DFT results

At the HSE06@PBE level, monoclinic In2O3 (indium(III) oxide) (#12) shows a calculated band gap of 2.21 eV. Experimentally, In2O3 (Ia-3) has an optical gap of 3.7 eV. According to PBEsol, monoclinic ordered Hf0.5Zr0.25Ti0.25Si (#6) has a volume of 16.3 Å³/atom. At the LDA level, monoclinic Sc4AlInN6 (#6) (remark: doubtful) shows an electron effective mass of 0.38 m_e. According to SevenNet-l3i5 (machine-learned potential), orthorhombic ordered PbHf0.5Ti0.5O3 (#25) (remark: without LO-TO splitting) has a highest zone-center phonon of 688 cm-1. At the PBEsol level, ScInAl2N4 (Pm) (+1.5% biaxial strain in the (100) plane) shows a lattice constant a of 5.043 Å, a lattice constant b of 3.341 Å, a lattice constant c of 5.963 Å, a density of 4.459 g/cm³, a mean distance to the nearest neighbour of 1.955 Å and a shortest distance from Sc to its first shell of neighbours of 2.077 Å. At the PBEsol level, hexagonal ordered Si0.5Sn0.5 (#187) (remark: doubtful: the gap is so narrow that the bands may be crossed or inverted) shows a calculated band gap of 0.06 eV. According to PBE+D3, trigonal AlSbO4 (aluminum antimonate) (#152) ((0001) biaxial strain, ε = -3%) has a volume of 14.0 Å³/atom. At the PET-OMat-S (machine-learned potential) level, MoSn2 (P6222) shows a volume of 20.0 Å³/atom. At the rSCAN level, cubic LiPd2Pb (#225) (in the LiPd2Ge lattice) shows a calculated band gap of 0.00 eV. According to GFN1-xTB (tight binding), Ga2AlP2As (P3m1) has an elastic constant C44 of 31.58 GPa. At the PET-OMat-S (machine-learned potential) level, tetragonal NbW2Mo (#99) shows a shear modulus (Hill average) of 101.7 GPa, a Young's modulus (Hill average) of 269.0 GPa, an elastic constant C11 of 423.6 GPa, an elastic constant C12 of 169.9 GPa, an elastic constant C13 of 165.0 GPa and an elastic constant C33 of 420.3 GPa. According to PBEsol, tetragonal BTiN2Cl (#119) has a hole mass (harmonic mean over directions) of 0.778 m_e, a shear modulus (Hill average) of 30.33 GPa, a Young's modulus (Hill average) of 85.21 GPa, an elastic constant C11 of 177.4 GPa and an elastic constant C12 of 151.8 GPa. At the LDA level, hexagonal GaN (gallium nitride) (#194) shows a formation energy of -0.35 eV/atom. In experiments on GaN (P63mc), the formation enthalpy is -37.7 kcal/mol (N2 equilibrium pressure). According to PBEsol, M'-type yttrium tantalate ((001) biaxial strain, ε = -3.6%) has a lattice constant a of 4.921 Å, a lattice constant b of 5.226 Å, a lattice constant c of 5.414 Å, a density of 8.002 g/cm³, a mean distance to the nearest neighbour of 1.956 Å and a shortest distance from Y to its first shell of neighbours of 2.248 Å. Measurements on YTaO4 (M' monoclinic, P2/c) find a density of 7.55 g/cm³ (lightly doped phosphor). Measurements on YTaO4 (P2/c) find a = 5.108 Å (powder XRD, on the paper's own axes). According to r2SCAN, a freestanding sheet of MoSe2 (molybdenum diselenide) has a calculated band gap of 1.67 eV. At the SCAN level, rhombohedral Bi2FeAlO6 (#146) ((0001) biaxial strain, ε = +1.5%) shows a magnetic moment of 0.50 μB/atom. At the MACE-MPA-0 (machine-learned potential) level, cubic KBaZrNbO6 (#216) (remark: without LO-TO splitting) shows a highest zone-center phonon of 791 cm-1. According to PBE+D3(BJ), trigonal ordered AlSe0.25S0.75 (#156) (in the Ga4SeS3 lattice) has a calculated band gap of 1.10 eV. According to MACE-MPA-0 (machine-learned potential), trigonal InGa3Al2Sb6 (#156) (remark: without LO-TO splitting) has a highest zone-center phonon of 284 cm-1. At the PBEsol level, tetragonal Sr5Si3 (#140) (remark: doubtful: it includes the strain energy of another functional's geometry) shows a formation energy of -0.42 eV/atom. As measured, it has a formation enthalpy of -350 kJ/mol (powder, 298 K, Knudsen effusion mass spectrometry and weight loss). According to LDA, monoclinic Bi4PO4I (#12) (remark: doubtful: it includes the strain energy of another functional's geometry) has a formation energy of -1.05 eV/atom. According to LDA, rhombohedral ordered CdS0.5Te0.5 (#166) has a density of states within about 0.2 eV of the Fermi level of 0.262 states/eV per atom, a mean Fermi velocity of 5.557 10⁵ m/s, a shear modulus (Hill average) of 28.94 GPa, a Young's modulus (Hill average) of 76.55 GPa, an elastic constant C11 of 107.1 GPa and an elastic constant C12 of 52.87 GPa. At the r2SCAN level, monoclinic Zr2Ti2NbN5 (#12) ((001) biaxial strain, ε = -1%) shows a lattice constant a of 10.26 Å, a lattice constant b of 3.097 Å, a lattice constant c of 7.739 Å, a density of 6.855 g/cm³, a mean distance to the nearest neighbour of 2.150 Å and a shortest distance from Ti to its first shell of neighbours of 2.105 Å. According to PBEsol, tetragonal Co3Cu (#139) ((110) biaxial strain, ε = +0.8%) has a strain normal to the (110) plane of -0.645 %.